First-principles data

1. Ti2Ag (I4/mmm): vdW-DF3-opt2 formation energy -0.1 eV/atom; vs lab value: formation enthalpy = -6.901 kJ/mol, or -0.02384 eV/atom (powder, direct synthesis calorimetry)